DFT results

r2SCAN meta-GGA run on monoclinic TiV₄Cr in C2/m finished: lattice parameter a = 4.262 Å, length of lattice vector b = 4.120 Å, c = 9.245 Å, ρ = 6.216 g/cm³, average nearest-neighbor distance = 2.524 Å, conventional unit-cell parameter β = 91.99 °
r2SCAN meta-GGA run on tetragonal ordered Ge₀.₃₇₅Si₀.₆₂₅ in I4̄2m, P_Ge center (site 1 of 2), 1 in 12 finished: substitution energy = 0.4 eV
r2SCAN meta-GGA run on bixbyite indium oxide, W_In center (site 1 of 2), 1 in 16 finished: lattice parameter a = 10.17 Å, per-atom volume change ΔV/V_0 = 0.322 %
r2SCAN meta-GGA run on monoclinic SnGe₅SSe₅ in Pm, Ge_Se⁰ center (site 3 of 5), 24-atom cell, from the pure elements finished: defect formation enthalpy ΔH_f = 1.7 eV
PET-OMat-S (machine-learned potential) run on PtV₂Te₆, Pt_V⁰ center in a sheet, 27-atom cell, from the pure elements finished: defect formation enthalpy ΔH_f = -0.1 eV
r2SCAN meta-GGA run on trigonal Ba₂H₃I in P3̄m1, (112̄0) facet, 4.4 Å film finished: E_surf = 0.4 J/m^2
HSE06 hybrid DFT run on monoclinic RuAsP in P2/m, Ru_As⁰ center, 24-atom cell finished: calculated largest gap near E_F = 0.320 eV, calculated highest occupied to lowest unoccupied eigenvalue gap = 0.320 eV, net magnetic moment of the simulation cell (spin only) = 1 μB, max. atomic spin moment m_s = 1.019 μB [measured: undoped RuAsP (phase not stated): band gap = 0.8 eV]
r²SCAN+SOC run on orthorhombic Na₄Ag₂PSb in Amm2, V_P⁰ center, 32-atom cell, from the pure elements (remark: doubtful: it includes the strain energy of another functional's geometry) finished: defect formation enthalpy ΔH_f = 2.4 eV
vdW-DF2 run on tetragonal ZrPd₆Bi in P4/mmm, Pb_Bi center, 1 in 4 (remark: doubtful: it includes the strain energy of another functional's geometry) finished: substitution energy = -0.4 eV
r²SCAN+SOC run on tetragonal Sc₄SiS₃ in I4/mmm, Se_S center (site 1 of 2), 1 in 12 finished: average DOS within approximately ±0.4 eV of the Fermi level = 0.367 states/eV per atom
HSE06 hybrid DFT run on tetragonal CeCoGe₃ in I4mm finished: calculated energy gap = 0.0 eV [measured: band gap = 0 eV (a metal, no gap)]
DFT (PBEsol) run on TiW4 in I4/m finished: average DOS within approximately ±0.2 eV of the Fermi level = 0.553 states/eV per atom